Calculated properties

rock salt rubidium fluoride / PBEsol / average electronic part of the relative permittivity 2.141 / n∞ (orientational average) 1.463 / signed birefringence (nε − nω) 0.000; vs experiment: electronic permittivity 1.9 (NaCl type, infrared reflectivity oscillator fit), refractive index 1.397 (at 589 nm)
NbPO5 [P4/nmm] / PBEsol / average electronic part of the relative permittivity 4.189 / n∞ (orientational average) 2.047 / signed birefringence (nε − nω) -0.025
cubic aluminum monophosphide / PBE / average electronic part of the relative permittivity 8.141 / n∞ (orientational average) 2.853 / signed birefringence (nε − nω) 0.000; vs experiment: electronic permittivity 7.56, refractive index 3 (zincblende, 300 K)
GaAlAsP [Pm, no. 6] / PBEsol / average electronic part of the relative permittivity 10.34 / n∞ (orientational average) 3.216
KLi3PbO4 [P-1] / r²SCAN / average electronic part of the relative permittivity 3.579 / n∞ (orientational average) 1.892
BaSrZr2O6 [Pmm2, no. 25] / PBEsol / average electronic part of the relative permittivity 4.772 / n∞ (orientational average) 2.184
Si2CO6 [C2, no. 5] / LDA / average electronic part of the relative permittivity 2.806
Li9Bi2Sb [Immm, no. 71] / BLYP (remark: doubtful) / average electronic part of the relative permittivity 11.09 / n∞ (orientational average) 3.330
KRbAgAlF6 [F-43m, no. 216] / PBE / average electronic part of the relative permittivity 2.272 / n∞ (orientational average) 1.507 / signed birefringence (nε − nω) 0.000
BaSrTi2O6 (BST 50/50) [Fm-3m, no. 225] / r²SCAN / average electronic part of the relative permittivity 5.849 / n∞ (orientational average) 2.418 / signed birefringence (nε − nω) 0.000; vs experiment: Ba0.5Sr0.5TiO3 (alloy, Pm-3m): electronic permittivity 5.43 (298 K, square of refractive index, film deposited at 25% OMR, refractive index squared), refractive index 2.45 (film, at 470 nm, 298 K)
B6P (boron subphosphide) [R-3m, no. 166] / PBEsol / average electronic part of the relative permittivity 7.626 / n∞ (orientational average) 2.761 / signed birefringence (nε − nω) 0.001; vs experiment: refractive index 2.8 (at 589 nm, in the basal plane, 300 K)
sulvanite-type Cu3TaS4 [P-43m] / r²SCAN / average electronic part of the relative permittivity 5.817 / n∞ (orientational average) 2.412 / signed birefringence (nε − nω) 0.000; vs experiment: Cu3TaS4 (P-43m): refractive index 2.19 (film, at 852 nm, optical interference fringes)
AgCuAl2O4 [P-6m2, no. 187] / PBE+D4 / average electronic part of the relative permittivity 5.672
MgCdTe2 [Cm] / PBEsol (remark: doubtful) / average electronic part of the relative permittivity 7.048 / n∞ (orientational average) 2.655
Sc2GeSiO7 [Cm, no. 8] / PBEsol / average electronic part of the relative permittivity 3.725 / n∞ (orientational average) 1.930
ZnSiN2 (zinc silicon nitride) [P3m1, no. 156] / PBE (remark: doubtful) / average electronic part of the relative permittivity 5.844
ZnAl2Se4 [I-4] / PBEsol / average electronic part of the relative permittivity 6.595 / n∞ (orientational average) 2.568 / signed birefringence (nε − nω) 0.006
NaY2CuS4 [Cmcm, no. 63] / PBEsol (remark: doubtful) / average electronic part of the relative permittivity 6.954
Li2O [Fm-3m] / PBEsol / average electronic part of the relative permittivity 2.945; vs experiment: electronic permittivity 2.68 (infrared reflectivity)
CsCaBrCl2 [P4/mmm, no. 123] / PBE / average electronic part of the relative permittivity 2.793 / n∞ (orientational average) 1.671 / signed birefringence (nε − nω) 0.013
Ge3N4 (trigermanium tetranitride) [I-43d, no. 220] / r2SCAN+D3(BJ) / average electronic part of the relative permittivity 5.347
Zr2GeSi3N8 [R3m, no. 160] / PBEsol (remark: doubtful) / average electronic part of the relative permittivity 8.325 / n∞ (orientational average) 2.885
Al3In2BN6 [P1, no. 1] / PBEsol / average electronic part of the relative permittivity 5.834 / n∞ (orientational average) 2.415
CsRbKScH6 [F-43m] / AM05 / average electronic part of the relative permittivity 3.190
defect chalcopyrite CdAl2Te4 [I-4, no. 82] / PBE / average electronic part of the relative permittivity 7.987 / n∞ (orientational average) 2.826
La2Br5Cl [Pm, no. 6] / PBEsol / average electronic part of the relative permittivity 4.533 / n∞ (orientational average) 2.129
LiKF2 [I-42d, no. 122] / PBE / average electronic part of the relative permittivity 1.954 / n∞ (orientational average) 1.398 / signed birefringence (nε − nω) -0.007
BaSrGaVO6 [F-43m] / PBEsol / average electronic part of the relative permittivity 6.426
ScInF6 [R-3, no. 148] / PBEsol / average electronic part of the relative permittivity 2.242 / n∞ (orientational average) 1.497 / signed birefringence (nε − nω) 0.005
CdZnSiS4 [Imma] / PBE (remark: doubtful) / average electronic part of the relative permittivity 7.821 / n∞ (orientational average) 2.797
Ga2O3 (gallium sesquioxide) [R3m, no. 160] / PBEsol / average electronic part of the relative permittivity 4.381 / n∞ (orientational average) 2.093; vs experiment: Ga2O3 (C2/m): refractive index 1.93; Ga2O3 (β, C2/m): electronic permittivity 3.6
Mg4AsBr5 [P-62m] / PBEsol / average electronic part of the relative permittivity 3.992 / n∞ (orientational average) 1.998